Calculated properties

compound	space group	system	theory	remark	result	experiment
niobium dioxide	P42/mnm	fixed VO2 cell	DFT (r2SCAN)	-	N(E) within ~0.2 eV of EF 0.467 states/eV per atom	-
ordered CuGa0.5Al0.5O2	P-3m1	-	DFT (PBE)	-	elastic stiffness constant C33 486.1 GPa; elastic stiffness constant C44 33.84 GPa	-
Co2Ni3Si10	C2/m	-	PET-OMat-S (machine-learned potential)	-	average volume per atom 13 Å³/atom	-
Ag3CdNiSe4	P-43m	ferromagnetic (001) planes stacked antiferromagnetically	DFT (PBE)	doubtful	ΔE relative to the ferromagnetic (FM) start 12.27 meV per Ni atom	-
hexagonal LiZnSb	P63mc	at 1.5 GPa	DFT (PBE)	-	average volume per atom 20 Å³/atom	-
Sn3S5Se	P3m1	(0001) in-plane biaxial strain of -2.25%	PET-OMat-S+D3(BJ) (machine-learned potential)	-	strain energy Es 10.81 meV per atom; mean biaxial stress (tension positive) -3.485 GPa	-
YLuO3	P3m1	+2.4% biaxial strain in the (0001) plane	DFT (PBE)	-	strain energy Es 12.91 meV per atom; mean biaxial stress (tension positive) 6.408 GPa	-
TiWAl6	P4/mmm	-	DFT (PBEsol)	doubtful: it includes the strain energy of another functional's geometry	ΔEf -0.3 eV per atom	-
PtNi3Ge2Si2	Pm	-	SevenNet-l3i5 (machine-learned potential)	-	lowest Γ-point phonon frequency excluding acoustic modes (imaginary reported as negative) 83.99 1/cm	-
copper indium oxide	P3m1	-	SevenNet-0 (machine-learned potential)	-	average volume per atom 14 Å³/atom	CuInO2 (R-3m): volume = 13.60 Å³/atom (diffraction)
GaB5N3P3	P3m1	P = 4.5 GPa	optB88-vdW	-	N(E) within ~0.4 eV of EF 0.098 states/eV per atom	-
TiNbO4	I-4m2	uniaxial strain ε = +0.8% along [110]	TPSS	-	calculated band gap 0.0 eV	-